{"compound": "Co2Rh4Ni5", "space_group": "P-1, #2", "method": "r²SCAN", "total magnetic moment per atom [μB/atom]": 0.99}
{"compound": "MoO2 (molybdenum dioxide)", "space_group": "R3m, #160", "method": "rev-vdW-DF2", "average volume per atom [Å³ per atom]": 11.4, "measured": "MoO2 (P21/c): volume = 10.83 Å³/atom (diffraction)"}